Q: What does DFT (PBEsol) give for PdK2Br4 [#123]?
A: The ΔEf is -1.29 eV per atom.
Experimentally, it has a formation enthalpy of -938.1 kJ/mol (298.15 K, National Bureau of Standards selected thermochemical value).

Task: estimate the PET-MAD-S 1.6 (machine-learned potential) result for Al2InBP4 [#160].
Answer: ΔEf -0.32 eV per atom

Q: What does DFT (PBEsol) give for Ga2InSb3 [#119]?
A: The ΔEf is -0.09 eV per atom.

Task: estimate the rVV10 result for V3WSe4Te4 [#156].
Answer: ΔEf -0.37 eV per atom

Q: What does PBE+D3 give for Ga8As5Sb3 [#8] (remark: doubtful: it includes the strain energy of another functional's geometry)?
A: The ΔEf is -0.26 eV per atom.

Task: estimate the SCAN result for hexagonal FeSe [P63/mmc] (remark: doubtful: it includes the strain energy of another functional's geometry).
Answer: ΔEf -0.12 eV per atom
Experimentally, it has a formation enthalpy of -75 kJ/mol (NiAs type, 298 K).

Task: estimate the r2SCAN meta-GGA result for LaLiCs2I6 [#225].
Answer: ΔEf -1.86 eV per atom

Task: estimate the DFT (PBEsol) result for Ni5CuPtMn [#47].
Answer: ΔEf -0.04 eV per atom

Task: estimate the PBE+U result for LiCo2VO6 [C2/m].
Answer: ΔEf -1.78 eV per atom

Task: estimate the r2SCAN meta-GGA result for TaTiN2 [Cm].
Answer: ΔEf -1.17 eV per atom

Task: estimate the optB86b-vdW result for Ga2ZnNi [#164].
Answer: ΔEf -0.15 eV per atom

Task: estimate the PET-MAD-S 1.6 (machine-learned potential) result for CdPbSeTe [#160].
Answer: ΔEf -0.56 eV per atom

Task: estimate the DFT (PBEsol) result for ZrVCN [#156].
Answer: ΔEf -0.69 eV per atom

Task: estimate the DFT (PBEsol) result for AgHF2 [#166].
Answer: ΔEf -1.27 eV per atom

Q: What does r2SCAN meta-GGA give for SrC2N2Te2 [#15]?
A: The ΔEf is -0.28 eV per atom.

Q: What does RPBE give for ScCrF5 [#71] (remark: doubtful: it includes the strain energy of another functional's geometry)?
A: The ΔEf is -3.08 eV per atom.